How well do first-principles methods describe β-Cs2I4O11?

### Volume
| source | value | notes |
|---|---|---|
| experiment | 19.29 Å³/atom | 293 K, diffraction |
| DFT (r2SCAN) | 19.44 Å³/atom | calculated |